DFT results

compound; symmetry; system; method; remark; result; experiment
C1 Ge3; P-4m2; -; PET-OMAD-S (machine-learned potential); -; "C44 56.31 GPa; Poisson's ratio (Hill) 0.290; Vickers hardness (empirical model) 7.758 GPa; polycrystalline P-wave velocity 5.514 km s⁻¹; vt (polycrystal) 3.001 km s⁻¹; Debye temperature from elastic wave velocities 389.7 K"; -
Ge4 Sn3 Te7; C2/m; -; PET-MAD-S 1.6 (machine-learned potential); -; V/N 29.2 Å³/atom; -
TiCrN2; P-3m1; +0.5% biaxial strain in the (0001) plane; PET-OMat-S (machine-learned potential); -; V/N 9.3 Å³/atom; -
wurtzite CuCl; P63mc; +1% biaxial strain in the (0001) plane; revPBE; -; V/N 21.2 Å³/atom; unstrained CuCl (P63mc): volume = 21.25 Å³/atom (diffraction)
Co1 Mn1 O6 Pt2; Cmmm; -; PBE+U; -; "a 7.142 Å; unit-cell edge length b 10.13 Å; cell length c 3.203 Å"; -
Ti3AlN; Pm-3m; -; PBEsol; -; V/N 13.7 Å³/atom; -
Mo1 Nb1 S8 W2; P3m1; under biaxial strain of -0.8% in the (0001) plane; PBE+D3(BJ); -; V/N 17.4 Å³/atom; -
As1 Bi1 Nb2 S4; P-3m1; -; PET-OMat-S (machine-learned potential); -; "Hill shear modulus 29.78 GPa; VRH Young's modulus 80.58 GPa; C11 144.8 GPa; C12 69.31 GPa; C13 43.57 GPa; C33 225.1 GPa"; -
Ag1 F6 Sn1; P-1; -; r²SCAN; doubtful: it includes the strain energy of another functional's geometry; E_f -2.12 eV atom⁻¹; -
PbTe2O5; P21/c; -; MACE-MPA-0 (machine-learned potential); -; bulk modulus B0 16 GPa; -
antimony selenide; Pnma; +3% axial strain along [010] at fixed cross-section; HSE06@PBE; -; calculated minimum direct band gap 1.206 eV; unstrained Sb2Se3 (orthorhombic, Pnma): smallest direct gap = 1.17 eV (298 K)
As1 Ga1 P2; -; ultrathin sheet, uniaxial Δa/a0 = +1.5%, with a the shortest lattice vector; PBEsol; doubtful; EA 5.24 eV; -
cubic ScPb2TaO6; Fm-3m; -; PBE; -; V/N 13.8 Å³/atom; -
Ag1 Re1; Cmmm; -; PBEsol; doubtful: it includes the strain energy of another functional's geometry; E_f 0.71 eV atom⁻¹; -
Al4 Sn1; I4/mmm; -; r²SCAN; doubtful; electronic DOS in a window of about ±0.2 eV centered on the Fermi energy 0.368 states/eV per atom; -
ordered Cd0.25Zn0.75S0.75Se0.25; R3m; under biaxial strain of +3% in the (0001) plane; GW (G0W0 from PBE); -; calculated minimum direct band gap 2.094 eV; -